Simulation summary

- K2MnF4 in I4/mmm, (001) surface, 6.6 Å film: DFT (LDA) IP 2.31 eV
- In2Ga2S3Te in Cm, sheet, 1 layer: PBE+D3(BJ) IP 5.41 eV
- AlB₂N₃ (1 0 0) surface in #119, film thickness 5.4 Å: PW91 IP 5.63 eV
- LiAsSe₂ (0 1 0) surface in #9, film thickness 5.4 Å: revPBE+D3(BJ) IP 5.18 eV
- Pt₃HfS₃Te₂Se₃, atomically thin sheet: DFT-PBE (remark: doubtful) IP 4.82 eV
- Ge2Si in C2/m, (100) surface, 11.9 Å film, hydrogen-capped: DFT-PBE IP 4.35 eV
- Mg₂CaSb₂ (0001) surface in #164, film thickness 22.7 Å: HSE06@PBE IP 4.24 eV
- InSbSeTe₂ in #160, atomically thin sheet, 1 monolayer: PBE+D3(BJ) (remark: doubtful) IP 4.61 eV
- TiZrS₆ in #6, atomically thin sheet, 1 monolayer: PBE+D3(BJ) (remark: doubtful) IP 5.78 eV
- SbAsO₄ in #11, atomically thin sheet, 1 monolayer: rev-vdW-DF2 IP 6.92 eV
- Bi₂OS₂ in #129, atomically thin sheet, 1 monolayer: PBE+D3(BJ) IP 5.02 eV
- Sb₂Se₃ in #62, atomically thin sheet, 1 monolayer: DFT (LDA) IP 5.42 eV [expt.: Sb2Se3 (orthorhombic, Pbnm setting, Pnma): ionisation energy = 5.13 eV ((100) face, XPS valence band edge and secondary electron cut-off)]
- CaC2-II in C2/c, (010) surface, 6.1 Å film: DFT-PBEsol IP 4.89 eV
- GaInSSe in #160, atomically thin sheet, thickness of 4 layers: PBE0@PBE (remark: doubtful) IP 6.24 eV
- CuI in #156, atomically thin sheet, thickness of 3 layers: r2SCAN+D3(BJ) IP 4.92 eV [expt.: CuI (F-43m): ionisation energy = 6 eV (photoemission threshold)]
- MgGeO₃ (0 0 1) surface in #12, film thickness 18.7 Å: DFT-PBEsol IP 6.38 eV